Within DFT-r2SCAN, CaGeIrO6 (P-31c, no. 163) is found to have a G-modulus of 57.5 GPa, a modulus of elasticity of 149 GPa, a ν of 0.29, a ρ of 6.00 g/cm^3, a bulk modulus of elasticity of 107 GPa and an AU of 0.86. Within DFT-r2SCAN, MgCu4Al8 (I4/mmm, no. 139) is found to have a G-modulus of 57.7 GPa, a modulus of elasticity of 147 GPa, a ν of 0.27, a ρ of 4.28 g/cm^3, a bulk modulus of elasticity of 107 GPa and an AU of 0.08. Within DFT-r2SCAN, Ti7Zn3 (C2/m, no. 12) is found to have a G-modulus of 52.1 GPa, a modulus of elasticity of 134 GPa, a ν of 0.29, a ρ of 5.48 g/cm^3, a bulk modulus of elasticity of 104 GPa and an AU of 1.4. Ba2In2Si3O10S (Pca21) was studied in DFT-r2SCAN, where its G-modulus equals 44.5 GPa, its modulus of elasticity equals 115 GPa, its ν equals 0.29, its ρ equals 4.80 g/cm^3, its bulk modulus of elasticity equals 87.7 GPa and its AU equals 0.21. As measured, Ba2In2Si3O10S (orthorhombic) has a density of 4.837 g/cm³ (X-ray density). AgAuTe2S2 (P2/c, no. 13) was studied in r²SCAN+rVV10, where its G-modulus equals 18.6 GPa, its modulus of elasticity equals 48.8 GPa, its ν equals 0.31, its ρ equals 7.09 g/cm^3, its bulk modulus of elasticity equals 40.7 GPa and its AU equals 0.97. Tb3Ni13B2 (P6/mmm) was studied in DFT-r2SCAN, where its G-modulus equals 82.7 GPa, its modulus of elasticity equals 214 GPa, its ν equals 0.29, its ρ equals 9.30 g/cm^3, its bulk modulus of elasticity equals 170 GPa and its AU equals 0.05. Within DFT-r2SCAN, SrCuSeF (P4/nmm, no. 129) is found to have a G-modulus of 28.5 GPa, a modulus of elasticity of 74.9 GPa, a ν of 0.31, a ρ of 5.70 g/cm^3, a bulk modulus of elasticity of 65.9 GPa and an AU of 0.50. NiIrSi2 (Pmc2_1, no. 26) was studied in DFT-r2SCAN, where its G-modulus equals 91.9 GPa, its modulus of elasticity equals 239 GPa, its ν equals 0.30, its ρ equals 9.71 g/cm^3, its bulk modulus of elasticity equals 198 GPa and its AU equals 2.1. Within DFT-r2SCAN, La2Rh4GaSb3 (P-4m2, no. 115) is found to have a G-modulus of 36.7 GPa, a modulus of elasticity of 100 GPa, a ν of 0.37, a ρ of 8.90 g/cm^3, a bulk modulus of elasticity of 124 GPa and an AU of 0.81. Within r²SCAN+rVV10, C25H32N2O7 (P1, no. 1) is found to have a G-modulus of 4.7 GPa, a modulus of elasticity of 12.2 GPa, a ν of 0.29, a ρ of 1.36 g/cm^3, a bulk modulus of elasticity of 8.4 GPa and an AU of 2.6. Within DFT-r2SCAN, Ca6SnO8 (Fm-3m) is found to have a G-modulus of 70.7 GPa, a modulus of elasticity of 174 GPa, a ν of 0.23, a ρ of 3.75 g/cm^3, a bulk modulus of elasticity of 108 GPa and an AU of 0.01. Within DFT-r2SCAN, Y2TiPt2In3 (Amm2) is found to have a G-modulus of 42.5 GPa, a modulus of elasticity of 111 GPa, a ν of 0.31, a ρ of 9.24 g/cm^3, a bulk modulus of elasticity of 96.0 GPa and an AU of 0.36. Within DFT-r2SCAN, NiZn2In (Cmcm, no. 63) is found to have a G-modulus of 33.1 GPa, a modulus of elasticity of 88.1 GPa, a ν of 0.33, a ρ of 8.05 g/cm^3, a bulk modulus of elasticity of 87.3 GPa and an AU of 2.0. Zr2Nb2Pt (I4/mmm, no. 139) was studied in DFT-r2SCAN, where its G-modulus equals 51.1 GPa, its modulus of elasticity equals 138 GPa, its ν equals 0.35, its ρ equals 9.84 g/cm^3, its bulk modulus of elasticity equals 157 GPa and its AU equals 0.04. Mg3NiRh2Sn3 (P-62m, no. 189) was studied in DFT-r2SCAN, where its G-modulus equals 44.7 GPa, its modulus of elasticity equals 117 GPa, its ν equals 0.31, its ρ equals 7.29 g/cm^3, its bulk modulus of elasticity equals 100 GPa and its AU equals 0.43. Within DFT-r2SCAN, NbPt3Zn2 (P4/mmm, no. 123) is found to have a G-modulus of 85.6 GPa, a modulus of elasticity of 226 GPa, a ν of 0.32, a ρ of 15.1 g/cm^3, a bulk modulus of elasticity of 209 GPa and an AU of 0.66. Within DFT-r2SCAN, La5YMg4 (P4/mmm, no. 123) is found to have a G-modulus of 19.9 GPa, a modulus of elasticity of 49.8 GPa, a ν of 0.25, a ρ of 4.49 g/cm^3, a bulk modulus of elasticity of 33.5 GPa and an AU of 2.5. Y6PdCu5 (Cmmm) was studied in DFT-r2SCAN, where its G-modulus equals 35.8 GPa, its modulus of elasticity equals 93.1 GPa, its ν equals 0.30, its ρ equals 6.34 g/cm^3, its bulk modulus of elasticity equals 78.1 GPa and its AU equals 0.00. ScPt8 (I4/mmm, no. 139) was studied in DFT-r2SCAN, where its G-modulus equals 88.1 GPa, its modulus of elasticity equals 236 GPa, its ν equals 0.34, its ρ equals 19.1 g/cm^3, its bulk modulus of elasticity equals 246 GPa and its AU equals 0.37. B2AsP (I-42d, no. 122) was studied in DFT-r2SCAN, where its G-modulus equals 155 GPa, its modulus of elasticity equals 349 GPa, its ν equals 0.13, its ρ equals 4.19 g/cm^3, its bulk modulus of elasticity equals 155 GPa and its AU equals 0.13. corundum-type Mg4Ta2O9 (P-3c1, no. 165) was studied in DFT-r2SCAN, where its G-modulus equals 85.9 GPa, its modulus of elasticity equals 219 GPa, its ν equals 0.28, its ρ equals 6.20 g/cm^3, its bulk modulus of elasticity equals 163 GPa and its AU equals 0.23. Within DFT-r2SCAN, BaLa2MnS5 (I4/mcm, no. 140) is found to have a G-modulus of 31.7 GPa, a modulus of elasticity of 80.8 GPa, a ν of 0.27, a ρ of 4.71 g/cm^3, a bulk modulus of elasticity of 59.2 GPa and an AU of 0.05. Cu2CrS4 (P-42m, no. 111) was studied in r²SCAN+rVV10, where its G-modulus equals 18.5 GPa, its modulus of elasticity equals 46.7 GPa, its ν equals 0.26, its ρ equals 3.67 g/cm^3, its bulk modulus of elasticity equals 27.0 GPa and its AU equals 3.7. Within DFT-r2SCAN, Yb2Ni3B6 (Cmmm, no. 65) is found to have a G-modulus of 142 GPa, a modulus of elasticity of 341 GPa, a ν of 0.20, a ρ of 8.66 g/cm^3, a bulk modulus of elasticity of 188 GPa and an AU of 0.10. Sc4Ir5Zn (P4/mmm, no. 123) was studied in DFT-r2SCAN, where its G-modulus equals 89.3 GPa, its modulus of elasticity equals 231 GPa, its ν equals 0.29, its ρ equals 12.6 g/cm^3, its bulk modulus of elasticity equals 188 GPa and its AU equals 0.06. bcc chromium metal was studied in DFT-r2SCAN, where its G-modulus equals 122 GPa, its modulus of elasticity equals 266 GPa, its ν equals 0.09, its ρ equals 6.65 g/cm^3, its bulk modulus of elasticity equals 108 GPa and its AU equals 0.12. Measurements on Cr (Im-3m) find a shear modulus of 115.4 GPa, a Young's modulus of 290 GPa (bcc), a Poisson's ratio of 0.21 (polycrystal, 295 K), a density of 7.15 g/cm³ (cubic, 298 K) and a bulk modulus of 162 GPa (bcc, polycrystal). Within DFT-r2SCAN, Sc3Pd2Ga (P4/mmm, no. 123) is found to have a G-modulus of 36.7 GPa, a modulus of elasticity of 98.7 GPa, a ν of 0.34, a ρ of 6.36 g/cm^3, a bulk modulus of elasticity of 106 GPa and an AU of 1.2. ZnNiMnO4 (P4_122, no. 91) was studied in r²SCAN+U, where its G-modulus equals 74.3 GPa, its modulus of elasticity equals 197 GPa, its ν equals 0.33, its ρ equals 5.69 g/cm^3, its bulk modulus of elasticity equals 190 GPa and its AU equals 0.39. CaWF5 (C2/c, no. 15) was studied in r²SCAN+U, where its G-modulus equals 22.2 GPa, its modulus of elasticity equals 60.4 GPa, its ν equals 0.36, its ρ equals 4.74 g/cm^3, its bulk modulus of elasticity equals 67.8 GPa and its AU equals 20. V5Rh6Ga (Immm, no. 71) was studied in DFT-r2SCAN, where its G-modulus equals 110 GPa, its modulus of elasticity equals 284 GPa, its ν equals 0.29, its ρ equals 9.62 g/cm^3, its bulk modulus of elasticity equals 227 GPa and its AU equals 0.51. In2TiO3 (Pnma, no. 62) was studied in r²SCAN+U, where its G-modulus equals 18.2 GPa, its modulus of elasticity equals 46.6 GPa, its ν equals 0.28, its ρ equals 5.04 g/cm^3, its bulk modulus of elasticity equals 34.0 GPa and its AU equals 0.14. CuPtRhS4 (Imma, no. 74) was studied in DFT-r2SCAN, where its G-modulus equals 51.7 GPa, its modulus of elasticity equals 135 GPa, its ν equals 0.31, its ρ equals 6.73 g/cm^3, its bulk modulus of elasticity equals 116 GPa and its AU equals 0.02.